Sc2CaGe2 (P4mm)
functional: PET-OMAD-S (machine-learned potential)
mean atomic volume: 29 Å3/atom

TiSiO4 (Pmma)
functional: HSE06+D3(BJ)
remark: doubtful: it includes the strain energy of another functional's geometry
energy relative to the ordered F-43m structure: 16.41 meV/atom

ReZnPb2O6 (Fm-3m), lattice fixed to that of Ba2ZnReO6
functional: DFT-PBE
mean NN distance: 2.155 angstrom
avg. NN distance at the Pb site (12 neighbors): 2.896 angstrom

Ni3Pd2Fe4Mn (P4mm)
functional: PET-OMat-S (machine-learned potential)
formation enthalpy: 0.0 eV per atom

Co8MoTi3 (R3m)
functional: PET-OMat-S (machine-learned potential)
remark: without LO-TO splitting
highest optical phonon frequency at Γ: 371 1/cm

YbMg2SbBi (P3m1)
functional: DFT-PBE
remark: without LO-TO splitting
highest optical phonon frequency at Γ: 224 1/cm

AlScYN3 (P3m1)
functional: SevenNet-0+D3(BJ) (machine-learned potential)
mean atomic volume: 11 Å3/atom

NbZrHf2S8 (P-3m1)
functional: DFT-PBE
remark: doubtful: it includes the strain energy of another functional's geometry
formation enthalpy: -1.5 eV per atom

CuCeSrO4 (I4mm), P = 10 GPa
functional: DFT-PBE
mean atomic volume: 12 Å3/atom

VMo2WS8 (Pmm2)
functional: GFN1-xTB (tight binding)
remark: doubtful: it relaxed to a cell whose proportions differ from the given one's by over 8%
bulk modulus B: 50 GPa

Sn2Pb3Se2Te3 (I4mm), +1.5% [110] uniaxial strain
functional: DFT-PBE
strain energy: 2.209 meV/atom
tension-positive uniaxial stress: 1.421 GPa

BiGdCa2O6 (Fm-3m)
functional: PBE+U
mean atomic volume: 16 Å3/atom

AlW4Nb2Ta (P4/mmm), (110)-plane biaxial strain: +1.2%
functional: DFT-PBE
N(E) within ~0.2 eV of EF: 0.899 states/eV per atom
strain energy: 4.325 meV/atom
mean biaxial stress (tension positive): 3.389 GPa

SnSi3C2Ge2 (Cmm2)
functional: PW91
N(E) within ~0.2 eV of EF: 0.202 states/eV per atom

half-Heusler SnNiHf, -3% [111] uniaxial strain
functional: PET-MAD-S 1.6 (machine-learned potential)
remark: without LO-TO splitting
highest optical phonon frequency at Γ: 251 1/cm

SnGeSb4S8, nanosheet
functional: DFT (LDA)
E_vac − E_VBM: 5.6 eV

MnAgAl4 (I4/mmm)
functional: DFT-PBE
mean atomic volume: 18 Å3/atom

monoclinic NbAlO4 (C2/m)
functional: RPBE
remark: doubtful
average electron effective mass: 1.40 m₀

CdZn3Se3Te (Cm), -3.6% uniaxial strain along [010]
functional: DFT-PBEsol
remark: doubtful: the gap is so narrow that the bands may be crossed or inverted
theoretical E_gap: 0.1 eV

B2 PbSe
functional: DFT-HSE06
theoretical E_gap: 0.0 eV
experiment: PbSe (halite, Fm-3m): band gap 0.26 eV (298 K)

Cd3SnSe3Te (Pmmm)
functional: DFT (LDA)
remark: doubtful: it includes the strain energy of another functional's geometry
formation enthalpy: -0.3 eV per atom

SnHfPb2O6 (I4mm)
functional: rev-vdW-DF2
mean atomic volume: 14 Å3/atom

CoHfSi (F-43m)
functional: DFT-r2SCAN
N(E) within ~0.2 eV of EF: 0.875 states/eV per atom
Fermi velocity averaged over the Fermi surface: 2.307 10⁵ m/s
spin polarization near EF: -68.75 %
largest local magnetic moment (spin contribution): 0.576 μ_B

rhombohedral NbKO3, (0001) plane strained biaxially by +1.6%, remaining dimensions unchanged
functional: DFT (LDA)
remark: without LO-TO splitting
highest optical phonon frequency at Γ: 542 1/cm
experiment: unstrained NbKO3 (R3m): highest zone-centre phonon 600 cm⁻¹ (A1(TO) frequency)